Computed values

When 3C-GaP (uniaxial strain ∥ [110]: -1%) is calculated with PBEsol, the atomic volume is 20.0 Å^3/atom. Experiment gives unstrained GaP (F-43m) a volume of 20.24 Å³/atom (diffraction).
We ran rSCAN on TiZrO4 in R-3m and found that its atomic volume is 10.1 Å^3/atom.
We ran PBEsol+D3 on Pb2ZnI6 in #156 and found that its atomic volume is 34.9 Å^3/atom.
We ran MACE-MPA-0 (machine-learned potential) on HfW5CN5 in #156 and found that its atomic volume is 10.4 Å^3/atom.
When Li4AsF in #166 is calculated with PBEsol, the atomic volume is 13.0 Å^3/atom.
When Mn2SSe in P3m1 is calculated with MACE-MPA-0 (machine-learned potential), the atomic volume is 25.0 Å^3/atom.
We ran PET-OMAD-S (machine-learned potential) on ZnIn2Te4 in #82 (+0.5% biaxial strain parallel to (001)) and found that its atomic volume is 32.8 Å^3/atom.
We ran PBE on LiMg2Ge in #225 and found that its atomic volume is 19.1 Å^3/atom.
When TaWSe4 in #12 is calculated with PBE+D3(BJ), the atomic volume is 20.5 Å^3/atom.
When Cu2O in Pn-3m is calculated with vdW-DF-cx, the atomic volume is 12.9 Å^3/atom. In the lab, it shows a volume of 12.97 Å³/atom (diffraction).
When BiRuLa2O6 in #146 (under an applied pressure of 2.5 GPa) is calculated with PBE, the atomic volume is 14.6 Å^3/atom.
We ran LDA on rock-salt PbSe and found that its atomic volume is 27.5 Å^3/atom. In experiments on it, the volume is 28.67 Å³/atom (298 K, diffraction).
We ran PET-OMat-S+D3(BJ) (machine-learned potential) on alpha-cristobalite-like CO2 and found that its atomic volume is 7.7 Å^3/atom. As measured, CO2 (Pa-3) has a volume of 14.82 Å³/atom (150 K, diffraction).
When PrNi2Sb2 in #139 is calculated with PBE (remark: not the ground state), the atomic volume is 20.6 Å^3/atom.
When TaNbN2 in #7 is calculated with PBEsol, the atomic volume is 10.7 Å^3/atom.
We ran r2SCAN on antifluorite Li2Te (under an applied pressure of 0.5 GPa) and found that its atomic volume is 22.5 Å^3/atom. Experiment gives Li2Te (Fm-3m) at ambient pressure a volume of 22.93 Å³/atom (diffraction).